Computed values

rVV10 run on ordered ZrS1.25Te0.75 (space group P3m1) (remark: without LO-TO splitting) finished: highest-frequency Γ mode without LO–TO splitting = 311 1/cm
PBEsol run on Cs2SnCl2I2 (space group I4/mmm) (remark: without LO-TO splitting) finished: highest-frequency Γ mode without LO–TO splitting = 112 1/cm
optB88-vdW run on ordered HfRhAs0.5P0.5 (space group P-4m2) (remark: without LO-TO splitting) finished: highest-frequency Γ mode without LO–TO splitting = 262 1/cm
HSE06 run on herzenbergite (stannous sulfide), under biaxial strain of +3% in the (001) plane, other dimensions fixed (remark: without LO-TO splitting) finished: highest-frequency Γ mode without LO–TO splitting = 304 1/cm
SevenNet-l3i5+D3(BJ) (machine-learned potential) run on ordered W0.25Mo0.75SeTe (space group P3m1), strained +2.25% in shear between [1-100] and [11-20] (remark: without LO-TO splitting) finished: highest-frequency Γ mode without LO–TO splitting = 327 1/cm
HSE06 run on Pb2TiNbO6 (space group P4/mmm) (remark: without LO-TO splitting) finished: highest-frequency Γ mode without LO–TO splitting = 610 1/cm
HSE06 run on Heusler ScCo2Sn, at 20 GPa (remark: without LO-TO splitting) finished: highest-frequency Γ mode without LO–TO splitting = 308 1/cm
r2SCAN+rVV10 run on TiTaS3Se (space group P3m1) (remark: without LO-TO splitting) finished: highest-frequency Γ mode without LO–TO splitting = 385 1/cm
SOGGA run on tetragonal perovskite barium metatitanate, ε_biax = -0.8% in the (110) plane (remark: without LO-TO splitting) finished: highest-frequency Γ mode without LO–TO splitting = 501 1/cm [experimental value: unstrained BaTiO3 (tetragonal perovskite, P4mm): highest zone-centre phonon = 520 cm⁻¹ (powder, 300 K, Raman spectroscopy)]
MACE-MPA-0 (machine-learned potential) run on CaPb2SnTe4 (space group P4/mmm) (remark: without LO-TO splitting) finished: highest-frequency Γ mode without LO–TO splitting = 140 1/cm
PBEsol run on NiAs-type PtSn (space group P63/mmc), ε_biax = -1.5% in the (0001) plane (remark: without LO-TO splitting) finished: highest-frequency Γ mode without LO–TO splitting = 187 1/cm
r²SCAN run on Co2RhNi3Mg6 (space group Immm), ε_biax = +1% in the (001) plane (remark: without LO-TO splitting) finished: highest-frequency Γ mode without LO–TO splitting = 339 1/cm
rVV10 run on PbSTe (space group P63mc) (remark: without LO-TO splitting) finished: highest-frequency Γ mode without LO–TO splitting = 187 1/cm
SOGGA run on NaCdP (space group F-43m) (remark: without LO-TO splitting) finished: highest-frequency Γ mode without LO–TO splitting = 262 1/cm
MACE-MPA-0 (machine-learned potential) run on CaMn2Si2N (space group I4/mmm) (remark: not the ground state; without LO-TO splitting) finished: highest-frequency Γ mode without LO–TO splitting = 780 1/cm
r2SCAN+D3(BJ)-ATM run on KZrF5 (space group Immm) (remark: without LO-TO splitting) finished: highest-frequency Γ mode without LO–TO splitting = 601 1/cm
PBEsol run on ZrCuIn (space group P63mc), cell parameters taken from ZrAuIn (remark: without LO-TO splitting) finished: highest-frequency Γ mode without LO–TO splitting = 175 1/cm
PBEsol run on Cs2SrZn2Se3S (space group Cm) (remark: without LO-TO splitting) finished: highest-frequency Γ mode without LO–TO splitting = 249 1/cm
PET-MAD-S 1.6 (machine-learned potential) run on HfNb3AuIn (space group P1) (remark: without LO-TO splitting) finished: highest-frequency Γ mode without LO–TO splitting = 213 1/cm
r²SCAN run on ordered Sn0.5Ge2.5C (space group R3m), ε_biax = +1.5% in the (0001) plane (remark: without LO-TO splitting) finished: highest-frequency Γ mode without LO–TO splitting = 866 1/cm
PBEsol run on Cu2ZnPbSe4 (space group I-4), at 2 GPa (remark: without LO-TO splitting) finished: highest-frequency Γ mode without LO–TO splitting = 221 1/cm
PET-OMat-S (machine-learned potential) run on TiTaNi2Al4 (space group Pmm2) (remark: without LO-TO splitting) finished: highest-frequency Γ mode without LO–TO splitting = 378 1/cm
r²SCAN run on Co3Ag2Sn (space group C2/m) (remark: without LO-TO splitting) finished: highest-frequency Γ mode without LO–TO splitting = 225 1/cm
HSE06 run on Rb3CuI2 (space group Immm), ε_biax = +1.5% in the (001) plane (remark: without LO-TO splitting) finished: highest-frequency Γ mode without LO–TO splitting = 70 1/cm